Calculated properties

- Mo6Ir (R-3, No. 148): r2SCAN meta-GGA density 11.81 g/cm³, energy above competing phases 111 meV/atom, cohesive energy 5.83 eV/atom, states at Fermi level 0.74 per eV per atom
- Li5TmOs2Al2 (R-3m, No. 166): DFT (PBE) energy of formation -0.1 eV/atom
- TiAu4 (I4/m, No. 87): DFT (PBE) volume 17 Å³/atom
- L11 silver antimony ditelluride: a Pourbaix diagram (r2SCAN+rVV10, with tabulated energies of ions and oxides) largest driving force to decompose in water at pH 13 from −0.7 to 0.7 V 1.17 eV per atom